yttrium fluoroselenide (P4/nmm) by RS-DDH -> calculated bandgap 2.06 eV
IrAu3 (I4/mmm) by HSE06 -> calculated bandgap 0.00 eV
TlNbO4 (P2/c) by HSE06 -> calculated bandgap 3.62 eV
Mg2ZnNi (P4/mmm) by LDA -> calculated bandgap 0.00 eV
Mg2Os2P (P4/mbm) by HSEsol -> calculated bandgap 0.00 eV
BaOsRuO6 (P312) by HSE06 (remark: doubtful) -> calculated bandgap 1.31 eV
La4SeO3 (Pm-3m) by HSE06 -> calculated bandgap 0.00 eV
NaZrPO5 (C2/c) by RS-DDH -> calculated bandgap 7.23 eV
GdBr2I (Cmcm) by DD-r2SCANH -> calculated bandgap 3.67 eV
BaTiN2 (I-42d), at 5 GPa by DD-r2SCANH -> calculated bandgap 3.02 eV
MgZnCd2Te4 (Cm), -1.5% biaxial strain in the (010) plane by DD-r2SCANH -> calculated bandgap 2.31 eV
BaTiNiAs2 (I-4m2) by HSE06 -> calculated bandgap 0.44 eV
Ba2AuBi (Fm-3m), on the lattice of Ba2AuSb by HSE06 -> calculated bandgap 0.76 eV
chalcopyrite silver gallium telluride by HISS -> calculated bandgap 1.64 eV; vs measured: band gap = 1.32 eV
Sn2Ge3S2Se3 (R3m), at 1 GPa by HSE06 -> calculated bandgap 0.25 eV
Mg2SeTe (I-42d), +2.4% biaxial strain in the (001) plane, other dimensions held by HSE06 -> calculated bandgap 2.96 eV
TiHfCu2Ge4 (P4mm) by HSE06 -> calculated bandgap 0.00 eV
HfPdIn (P63/mmc) by PBEsol -> calculated bandgap 0.00 eV
AuInSn (P4/nmm) by LDA -> calculated bandgap 0.00 eV
MgZrO3 (R-3c) by GW (G0W0@HSE06) -> calculated bandgap 6.30 eV
Mg5ZnO6 (P-6m2), at 8 GPa by PBEsol0 -> calculated bandgap 5.26 eV
PtAgGa6 (P-6m2) by HSE12s+SOC -> calculated bandgap 0.00 eV
Pb5SSeTe3 (R3m) by HSE06 -> calculated bandgap 1.16 eV
Cd2Zn3S2Se3 (R3m), -2% biaxial strain in the (11-20) plane by HSE06 -> calculated bandgap 1.77 eV